Calculated properties

HSE predicts that In2SeS in P3m1 has a theoretical VBM–CBM gap of 1.11 eV.
DFT-LDA gives ordered Cd0.5Hg0.5Te in P-4m2 an excess enthalpy over a mechanical mixture of F-43m CdTe and F-43m HgTe of 3.927 meV atom⁻¹.
MACE-MPA-0 (machine-learned potential) gives a neutral Hf-on-vanadium antisite in HfVH4 in R-3m (24-atom supercell, elemental reference states) a formation enthalpy of -0.95 eV.
GGA-PBE predicts that La2NP in R-3m (under +1% of biaxial strain in the (0001) plane ({111} on the underlying cubic axes)) (remark: doubtful) has a density of states N(E) averaged over approximately E_F ± 0.4 eV of 0.151 states/eV per atom.
HSE06@PBE gives the ordered Cs0.5Rb0.5H (11-20) surface in R-3m (d_slab = 6.6 Å) a theoretical VBM–CBM gap of 2.73 eV.
GGA-PBEsol predicts that the Lu2Pd2In (100) surface in P4/mbm (d_slab = 7.6 Å) has a surface formation energy of 1.49 J/m2.
r²SCAN gives the TiMo2S4 (010) surface in C2/m (d_slab = 6.3 Å) a surface formation energy of 1.04 J/m2.
GGA-PBE predicts that the (110) surface of bcc Fe in Im-3m (16.0 Å film) has a net spin moment of 2.30 μB per atom.
GGA-PBEsol predicts that Li4Cu2AgAl in R-3m has a density of states N(E) averaged over approximately E_F ± 0.2 eV of 0.350 states/eV per atom.
GGA-PBEsol predicts that the marcasite FeTe2 (001) surface in Pnnm (d_slab = 5.8 Å) (remark: doubtful) has a surface formation energy of 1.25 J/m2.
r²SCAN predicts that the (010) surface of TaNbAsP in Imm2 (5.1 Å film) has a density of states N(E) averaged over approximately E_F ± 0.2 eV of 0.836 states/eV per atom.
PBE+D3(BJ) gives Nb incorporated on the Ti sublattice in ordered Hf0.75Ti0.25S1.25Se0.75 in P3m1 (site fraction 1/4) a ΔE_sub of 1.00 eV.
GGA-PBE predicts that the neutral Sr self-interstitial in PbSb2O6-type SrSb2O6 in P-31m (27-atom supercell, elemental reference states) (remark: doubtful) has a formation enthalpy of -0.36 eV.
r²SCAN+rVV10 gives a nanosheet of BiSbSTe2 in R3m (1 layer thick) (remark: doubtful) an electron affinity (EA) of 4.84 eV.
RPBE gives the cotunnite-type SrH2 (001) surface (d_slab = 10.8 Å) an ionization energy of 4.31 eV.
HSE06@PBE predicts that a neutral N-on-Al antisite in ordered Al0.75Ga0.25N in Pm-3m (cell size N_atoms = 32) has a theoretical widest band gap in the vicinity of the Fermi level of 2.405 eV and a theoretical energy of the lowest unoccupied state relative to the highest occupied state of 2.405 eV. Experimentally, Al0.75Ga0.25N (alloy, wurtzite, P63mc) has a band gap of 5.25 eV (film, 300 K, deep-UV photoluminescence).
PET-OMAD-S+D3(BJ) (machine-learned potential) predicts that a nanosheet of ordered BiBr0.5I2.5 in Cm (1 layer thick) has a cleaving energy of 0.32 J/m2.
PBE0@PBE gives the B2 KCl (110) surface (d_slab = 10.6 Å) an electron affinity (EA) of 0.72 eV. When KCl (Fm-3m) is measured, the electron affinity is 0.4 eV.
GGA-PBEsol gives the TaW (110) surface in Cmme (d_slab = 6.6 Å) a work function of 4.08 eV.
DFT-LDA gives Cl incorporated on the Se sublattice in a sheet of MoSSe (doped with 14.3% chlorine) (remark: doubtful: the cells may be in different spin or electronic states, so their differences needn't come from the stated change) a theoretical widest band gap in the vicinity of the Fermi level of 1.354 eV.
HSE06@PBE predicts that the Cs2PtH6 (110) surface in Fm-3m (d_slab = 12.5 Å) has a theoretical VBM–CBM gap of 4.74 eV.
GGA-PBE gives ordered Hf0.5Zr0.5SiO4 in I-4m2 a theoretical widest band gap in the vicinity of the Fermi level of 4.835 eV and a theoretical energy of the lowest unoccupied state relative to the highest occupied state of 4.835 eV.
GGA-PBE predicts that NbMoAs4 in C2/m has a density of states N(E) averaged over approximately E_F ± 0.2 eV of 0.572 states/eV per atom.
PBE+D3(BJ) gives ZrMo3Se3Te5 in Pm a volume per atom of 23.2 A^3/atom.